Task: estimate the r2SCAN+U result for GeNiO6Y2 [P21/c, No. 14].
Answer: volume 10.9 Å³/atom

Q: What does DFT-r2SCAN give for Ca2NO3P [P212121, No. 19] (no spin)?
A: The volume is 12.3 Å³/atom.

Q: What does DFT-r2SCAN give for GeO8Zr3 [I-42m, No. 121]?
A: The volume is 11.0 Å³/atom.
As measured, it has a volume of 10.91 Å³/atom (diffraction).

Task: estimate the DFT-r2SCAN result for MnGaO3 [Pmma].
Answer: volume 11.0 Å³/atom

Task: estimate the DFT-r2SCAN result for LaBiMgSiO6 [P21].
Answer: volume 11.2 Å³/atom

Q: What does DFT-r2SCAN give for Ag2MgPo4Si [I-4, No. 82]?
A: The volume is 34.6 Å³/atom.

Q: What does r2SCAN+rVV10 give for InGa3As4 [I-42m]?
A: The volume is 23.8 Å³/atom.

Task: estimate the HSE06+D3 result for BrCa2ClTe [R3m, No. 160].
Answer: volume 29.4 Å³/atom